Computed values

Compound; Symmetry; System; Method; Remark; Result; measured
CePtSi; P-6m2; -; GGA-PBE; -; theoretical band gap 0.0 eV; CePtSi (I41md): band gap 0 eV (a metal, no gap)
Ca2NI; P6_3/mmc, No. 194; -; r²SCANh; -; enthalpy of formation -1.4 eV per atom; -
iridium trioxide; R-3c, No. 167; -; r²SCAN+rVV10; -; "theoretical density 9.53 g cm⁻³; E_hull (compound itself excluded from the hull) 103 meV atom⁻¹; E_coh per atom 4.69 eV per atom; density of states at the Fermi energy 0.43 per eV per atom"; -
delta2-molybdenum mononitride; -; -; DFT-LDA; -; volume per atom 10 Å^3/atom; MoN (P63mc): volume 10.01 Å³/atom (diffraction)
HgIr2O6; C2/m, No. 12; -; r2SCAN meta-GGA; -; "theoretical density 9.88 g cm⁻³; E_hull (compound itself excluded from the hull) 92 meV atom⁻¹; E_coh per atom 4.19 eV per atom"; -
Pb5CuF12; Amm2, No. 38; -; r2SCAN meta-GGA; -; volume per atom 16 Å^3/atom; -
spinel MgRh2O4; Fd-3m, No. 227; -; r²SCAN+U+rVV10; -; theoretical band gap 1.6 eV; -
MgSnN2; Pmc21; -; HSE06 hybrid DFT; -; theoretical band gap 2.2 eV; MgSnN2 (alloy, Fm-3m): band gap 2.3 eV
Mn2GeN4; Fd-3m; -; r2SCAN meta-GGA; -; enthalpy of formation -0.4 eV per atom; -
scheelite hafnium germanate; -; -; r2SCAN meta-GGA; -; "modulus of rigidity (G) 104 GPa; Young's modulus 273 GPa"; -
MgZr2In4Sn; I4/mmm, No. 139; -; r2SCAN meta-GGA; -; volume per atom 22 Å^3/atom; -
Hf2Ir2Zn; P4/mbm; -; GGA-PBE; -; enthalpy of formation -0.6 eV per atom; -
hexagonal MnFeP; P-62m, No. 189; double counting: fixed, kelvin: 600; PBEsol+DMFT at 600 K with a fixed double counting; -; DMFT magnetic-ion character of the band-edge states (lesser of the two edge values, 0 if there is no gap or a broad band defines it) 0.0 %; -
lutetium(III) oxide; P-4m2, No. 115; -; r2SCAN meta-GGA; -; theoretical lowest direct bandgap 1.58 eV; Lu2O3 (Ia-3): band gap 5.5 eV
Y3Pt4Si4; Immm, No. 71; -; r²SCAN, from the Fermi surface; -; mean intraband plasma frequency 3.71 eV; -
Rb2SnI; I-42m, No. 121; -; r²SCAN+rVV10; -; "theoretical density 3.42 g cm⁻³; E_hull (compound itself excluded from the hull) 57 meV atom⁻¹; E_coh per atom 2.64 eV per atom"; -
KCoPt3O8; R-3m, No. 166; -; r2SCAN meta-GGA; -; theoretical band gap 2.0 eV; -
LuSI; P4_2/mmc, No. 131; -; GGA-PBE; -; volume per atom 32 Å^3/atom; -
Li3BrCl2; P-3m1; -; HSE06 hybrid DFT; -; enthalpy of formation -1.8 eV per atom; -
MnFeAs; P-62m, No. 189; -; r2SCAN meta-GGA; -; bulk modulus B_0 84 GPa; -
Ba2LaSc2NbO9; P-3m1, No. 164; -; derived from the RPA on formation and cohesion (on PBEsol's orbitals); -; ΔE_f per O atom (RPA) -5.72 eV; -
Zr2FeNiSi2; P-62m, No. 189; -; r2SCAN meta-GGA; -; bulk modulus B_0 157 GPa; -
Er7Os2Po2; Imm2, No. 44; -; r2SCAN meta-GGA; "4f moments left out; the magnetic order is undecided"; magnetization M 0.1 Bohr magnetons per atom; -
NaLaS4; I422, No. 97; -; r2SCAN meta-GGA; -; volume per atom 22 Å^3/atom; -
NaZnN; P2_13, No. 198; -; r2SCAN meta-GGA; -; "theoretical density 4.32 g cm⁻³; E_coh per atom 2.56 eV per atom"; -
Pb2PO3F3; Cc, No. 9; -; r²SCAN+rVV10; -; "theoretical density 7.00 g cm⁻³; E_hull (compound itself excluded from the hull) 2 meV atom⁻¹; E_coh per atom 4.74 eV per atom"; -
NaYBe4N4; I4/mcm, No. 140; -; r²SCAN+rVV10; -; "theoretical density 3.23 g cm⁻³; E_hull (compound itself excluded from the hull) 34 meV atom⁻¹; E_coh per atom 5.26 eV per atom"; -
Ti2CoCu; P3m1, No. 156; -; r2SCAN meta-GGA; -; volume per atom 14 Å^3/atom; -
SiNH; Pca2_1, No. 29; -; r2SCAN meta-GGA; -; "theoretical density 2.02 g cm⁻³; E_coh per atom 4.67 eV per atom"; -
Cr3TiO4; Cmmm; -; HSE06 hybrid DFT; -; E_g^HSE06 1.10 eV; -
dibarium ferrite; Pmma, No. 51; transition: Néel; r²SCAN linear response, Monte Carlo; -; antiferromagnetic ordering temperature T_N from linear-response exchange parameters 657 K; -
K3CoAs2; C2/m, No. 12; -; r2SCAN meta-GGA; -; volume per atom 30 Å^3/atom; -